Compound; Space group; System; Functional; Result; experimental value
potarite (PdHg); P4/mmm; -; DFT-r2SCAN; net magnetic moment μ 0.00 Bohr magnetons per atom; -
N2 Te1 Th2; P-3m1; -; r2SCAN+rVV10; "mass density 9.45 g cm⁻³; energy above the convex hull of competing phases 83 meV per atom; cohesive energy Ec 6.99 eV per atom"; N2 Te1 Th2 ((Na0.25Bi0.75)2O2Cl type, I4/mmm): density 9.44 g/cm³ (X-ray density)
Cs1 Te6 Th2; Amm2; (100) surface plane; DFT-PBE; γ_surf 0.24 J m-2; -
K1 Sb1 Zn1; P6₃/mmc; -; r2SCAN+rVV10; atomic volume 30.4 A^3/atom; volume 31.24 Å³/atom (diffraction)